Q: What does HSE06 hybrid DFT give for Sc4AuAg2Al intermetallic in #166?
A: The C33 is 178.0 GPa, the C44 is 37.66 GPa, the Poisson's ratio (Hill) is 0.303, the longitudinal sound speed in the polycrystalline material is 4.749 km/s, the polycrystalline transverse sound velocity is 2.523 km/s and the Debye temperature Θ_D from the average sound velocity is 309.8 K.

Q: What does SevenNet-l3i5 (machine-learned potential) give for BaLaTi2O5 (barium lanthanum titanium oxide) in #123?
A: The arithmetic mean of the Voigt and Reuss shear moduli is 65.42 GPa, the Hill-averaged Young's modulus is 168.3 GPa, the C11 is 283.1 GPa, the C12 is 136.4 GPa, the C13 is 73.17 GPa and the C33 is 146.3 GPa.

Task: estimate the HSE06 hybrid DFT result for Mg2AgAlSe4 (magnesium silver aluminum selenide) in #121.
Answer: ΔE_f -1.10 eV/atom

Task: estimate the GFN1-xTB (tight binding) result for WS2 (tungsten sulfide) in #166.
Answer: average DOS within approximately ±0.2 eV of the Fermi level 0.378 states/eV per atom, Fermi-surface average of v_F 4.432 10⁵ m/s, arithmetic mean of the Voigt and Reuss shear moduli 35.38 GPa, Hill-averaged Young's modulus 87.71 GPa, C11 157.0 GPa and C12 15.42 GPa
In the lab, WS2 (P63/mmc) shows a Young's modulus of 302.4 GPa (monolayer).

Task: estimate the DFT (PBEsol) result for LuCu2Si (lutetium copper silicide) in #63 (+2% biaxial strain in the (100) plane, other dimensions held).
Answer: average DOS within approximately ±0.2 eV of the Fermi level 0.399 states/eV per atom, strain energy E_s 8.835 meV atom⁻¹ and ⟨σ_∥⟩ (tension positive) 4.769 GPa

Task: estimate the EAM (force field) result for Fe3Ni intermetallic in #71.
Answer: atomic volume 11.7 Å3/atom

Task: estimate the PET-OMat-S (machine-learned potential) result for Rb3RhH6 (rubidium rhodium hydride) in #225.
Answer: arithmetic mean of the Voigt and Reuss shear moduli 13.13 GPa, Hill-averaged Young's modulus 32.67 GPa, C11 44.43 GPa, C12 9.62 GPa, C44 10.87 GPa and Poisson's ratio (Hill) 0.243

Task: estimate the r2SCAN meta-GGA result for RbZn2I5 (rubidium zinc iodide) in #5.
Answer: atomic volume 42.0 Å3/atom

Q: What does LDA+SOC give for WPt6Zn intermetallic in #123?
A: The average DOS within approximately ±0.2 eV of the Fermi level is 0.519 states/eV per atom.

Q: What does HSE06 hybrid DFT give for RaCrS2 (radium chromium sulfide) in #129?
A: The largest atomic spin magnetic moment is 3.443 μB.

Task: estimate the HSE06 hybrid DFT result for anhydrous copper nitroprusside (FeCuC5N6O).
Answer: atomic volume 19.9 Å3/atom

Q: What does SG4 give for TaV2Si6 (tantalum vanadium silicide) in #21 (at 2.5 GPa)?
A: The average DOS within approximately ±0.2 eV of the Fermi level is 0.488 states/eV per atom.

Task: estimate the r2SCAN meta-GGA result for Au12Zn3Cu intermetallic in #229 (-2.4% biaxial strain in the (001) plane) (remark: doubtful).
Answer: strain energy E_s 5.091 meV atom⁻¹

Q: What does r2SCAN meta-GGA give for CO2 in P6222?
A: The atomic volume is 8.0 Å3/atom.
In the lab, CO2 (Pa-3) shows a volume of 14.82 Å³/atom (150 K, diffraction).

Q: What does r2SCAN meta-GGA give for YMn2B2 in I4/mmm (remark: doubtful)?
A: The ΔE_f is -0.39 eV/atom.

Q: What does r2SCAN meta-GGA give for Ca2Ir4ZnSi3 (calcium iridium zinc silicide) in #115 (on the lattice of Ca2Ir4ZnGe3)?
A: The mean nearest-neighbour distance is 2.602 Å and the average first-shell bond length around the Si site is 2.462 Å.

Q: What does PET-OMAD-S (machine-learned potential) give for Y3Rh2AuIn3 intermetallic in #189?
A: The arithmetic mean of the Voigt and Reuss shear moduli is 31.82 GPa, the Hill-averaged Young's modulus is 85.91 GPa, the C11 is 136.4 GPa, the C12 is 77.00 GPa, the C13 is 82.52 GPa and the C33 is 108.5 GPa.

Q: What does PBEsol+DMFT give for CoPd in R-3m (at 6 GPa)?
A: The maximum long-time d-shell magnetic moment in the paramagnetic phase is 1.830 μB and the maximum short-time (τ = 0) d-shell moment is 1.944 μB.

Q: What does v2-sregTM give for SrPdIn3Ga intermetallic in #8 (-1.5% uniaxial strain along [010])?
A: The average DOS within approximately ±0.4 eV of the Fermi level is 0.393 states/eV per atom.

Task: estimate the MACE-MPA-0 (machine-learned potential) result for CdAl7 intermetallic in #225.
Answer: lowest optical-branch frequency at the BZ center (negative for an imaginary mode) 69.37 1/cm

Q: What does MACE-MPA-0 (machine-learned potential) give for Hf2Pt3Ni3 intermetallic in #47?
A: The arithmetic mean of the Voigt and Reuss shear moduli is 109.3 GPa, the Hill-averaged Young's modulus is 281.2 GPa, the Poisson's ratio (Hill) is 0.286, the longitudinal sound speed in the polycrystalline material is 4.816 km/s, the polycrystalline transverse sound velocity is 2.635 km/s and the Debye temperature Θ_D from the average sound velocity is 356.7 K.

Q: What does rVV10 give for ScOI in C2/m (-3% biaxial strain in the (100) plane)?
A: The hole effective mass (harmonic mean over directions) is 0.652 m0 and the ⟨σ_∥⟩ (tension positive) is -5.042 GPa.

Task: estimate the rVV10 result for C22H32S4 in #2.
Answer: ΔE_f -0.13 eV/atom

Task: estimate the PET-MAD-S 1.6+D3(BJ) (machine-learned potential) result for C8H2F4S4 in C2/m (at 4.5 GPa).
Answer: atomic volume 13.2 Å3/atom